First-principles data

| crystal | symmetry | case | functional | remark | result | observed |
|---|---|---|---|---|---|---|
| orthorhombic Cs$_{2}$Li$_{4}$AsSb | Pmm2, no. 25 | - | WC | - | volume 28.8 Å³/atom | - |
| CsCl-type RuAl | - | +1.5% biaxial strain in the (110) plane | LDA | - | volume 13.2 Å³/atom | unstrained RuAl (Pm-3m): volume 13.39 Å³/atom (diffraction) |
| orthorhombic In$_{4}$AlSbP$_{4}$ | Imm2, no. 44 | - | HSE03 | - | volume 26.3 Å³/atom | - |
| orthorhombic Ti$_{7}$Cr | Cmmm, no. 65 | - | HSE06 | - | electronic density of states near the Fermi level (within about 0.2 eV) 0.834 states/eV per atom | - |
| orthorhombic VRuPtPd | Pmmm, no. 47 | on the lattice of TaRuPtPd | LDA | - | electronic density of states near the Fermi level (within about 0.2 eV) 1.095 states/eV per atom; mean Fermi velocity ⟨v$_{F}$⟩ 2.737 10⁵ m/s | - |
| rhombohedral Ca$_{3}$Al$_{2}$Te$_{6}$ | R3, no. 146 | - | r2SCAN | - | hole eff. mass (directional harmonic avg.) 1.225 mₑ | - |
| TiP-type ZrAs | P6$_{3}$/mmc, no. 194 | +3.6% shear strain between [11-20] and [0001] | MACE-MPA-0 (machine-learned potential) | - | total energy per atom referenced to zero strain 9.634 meV/atom; τ$_{shear}$ 4.179 GPa | - |
| trigonal TiSn$_{3}$S$_{6}$Te$_{2}$ | P3m1, no. 156 | - | rVV10 | - | electronic density of states near the Fermi level (within about 0.4 eV) 0.335 states/eV per atom | - |
| hexagonal HfMoS$_{2}$Te$_{2}$ | P$\bar{6}$m2, no. 187 | - | rVV10 | - | heat of formation -0.83 eV atom⁻¹ | - |
| trigonal Y$_{3}$AsBi$_{2}$ | P$\bar{3}$m1, no. 164 | on the lattice of Y3PBi2 | PBEsol | without LO-TO splitting | ω$_{max}$(Γ) 191 1/cm | - |
| orthorhombic ScGa$_{2}$N$_{3}$ | Imm2, no. 44 | - | r2SCAN | doubtful | hole eff. mass (directional harmonic avg.) 2.003 mₑ | - |
| orthorhombic TiCrSi$_{4}$C$_{6}$ | Pmm2, no. 25 | - | HSE06 | - | volume 10.9 Å³/atom | - |